{"compound": "trigonal SnGe", "space_group": "P3m1, No. 156", "system": "at 4.5 GPa", "method": "r²SCAN", "(V − V_0)/V_0 [%]": -7.101}
{"compound": "trigonal CV2", "space_group": "P-3m1, No. 164", "system": "+1% uniaxial deformation along [0001]", "method": "HSE", "cell volume per atom [Å³ per atom]": 10.6, "observed": "unstrained CV2 (Pbcn): volume 10.99 Å³/atom (diffraction)"}
{"compound": "orthorhombic SiHF3", "space_group": "Cmc21, No. 36", "system": "at 4.5 GPa", "method": "SevenNet-0+D3(BJ) (machine-learned potential)", "lowest zone-center optical phonon frequency (negative if imaginary) [cm-1]": 40.79}
{"compound": "tetragonal TaRhAu2", "space_group": "P4/mmm, No. 123", "method": "LDA (VWN)", "D(E) averaged from about 0.2 eV below to about 0.2 eV above E_F [states/eV per atom]": 1.220, "mean Fermi speed [10⁵ m/s]": 2.550}
{"compound": "trigonal Se", "method": "r²SCAN+D3(BJ)", "theoretical energy gap [eV]": 1.12, "observed": "band gap 1.8 eV (hexagonal selenium, quoted experimental value)"}
{"compound": "tetragonal Ti4ZrC4", "space_group": "I4/m, No. 87", "method": "r²SCAN+SOC", "D(E) averaged from about 0.2 eV below to about 0.2 eV above E_F [states/eV per atom]": 0.277}
{"compound": "trigonal Mg2Cd2SSe3", "space_group": "P3m1, No. 156", "system": "+2% equibiaxial strain in (11-20)", "method": "r²SCAN", "perpendicular strain ε_⊥ along the (11-20) normal [%]": -1.987}
{"compound": "rhombohedral Al4NP2As", "space_group": "R3m, No. 160", "system": "at 6 GPa", "method": "GGA-PBEsol", "remark": "without LO-TO splitting", "highest Γ-point phonon frequency [cm-1]": 701}
{"compound": "monoclinic CsPdI3", "space_group": "C2/m, No. 12", "method": "GGA-PBEsol", "orientationally averaged effective hole mass (harmonic average) [m_e]": 1.441, "shear modulus (VRH average) [GPa]": 4.02, "Hill-averaged Young's modulus [GPa]": 10.44, "Voigt-Reuss-Hill Poisson ratio ν_VRH": 0.300, "polycrystalline longitudinal sound velocity [km/s]": 1.699}
{"compound": "rhombohedral KTlPb2Cl6", "space_group": "R3, No. 146", "method": "LDA", "theoretical energy gap [eV]": 2.90}
{"compound": "tetragonal CuPdAs", "space_group": "P4/nmm, No. 129", "method": "PET-MAD-S 1.6 (machine-learned potential)", "remark": "doubtful: the cell is unstable against strain in DFT", "shear modulus (VRH average) [GPa]": 13.98, "Hill-averaged Young's modulus [GPa]": 40.48, "elastic stiffness coefficient c11 [GPa]": 161.7, "elastic stiffness coefficient c12 [GPa]": 122.7, "elastic stiffness coefficient c13 [GPa]": 98.28, "elastic stiffness coefficient c33 [GPa]": 211.4}
{"compound": "monoclinic TiSiP2", "space_group": "Pm, No. 6", "method": "BEEF-vdW", "D(E) averaged from about 0.2 eV below to about 0.2 eV above E_F [states/eV per atom]": 0.066}
{"compound": "monoclinic Zn6S5Te", "space_group": "Cm, No. 8", "method": "HSE", "cell volume per atom [Å³ per atom]": 21.3}
{"compound": "hexagonal Ti4SnN2O", "space_group": "P-6m2, No. 187", "method": "r²SCAN+rVV10", "D(E) averaged from about 0.2 eV below to about 0.2 eV above E_F [states/eV per atom]": 0.527}
{"compound": "orthorhombic BaCoIrAs2", "space_group": "F222, No. 22", "method": "LDA", "theoretical energy gap [eV]": 0.00}
{"compound": "tetragonal ZnGa2S4", "space_group": "P-42m, No. 111", "method": "HSE", "theoretical energy gap [eV]": 3.14}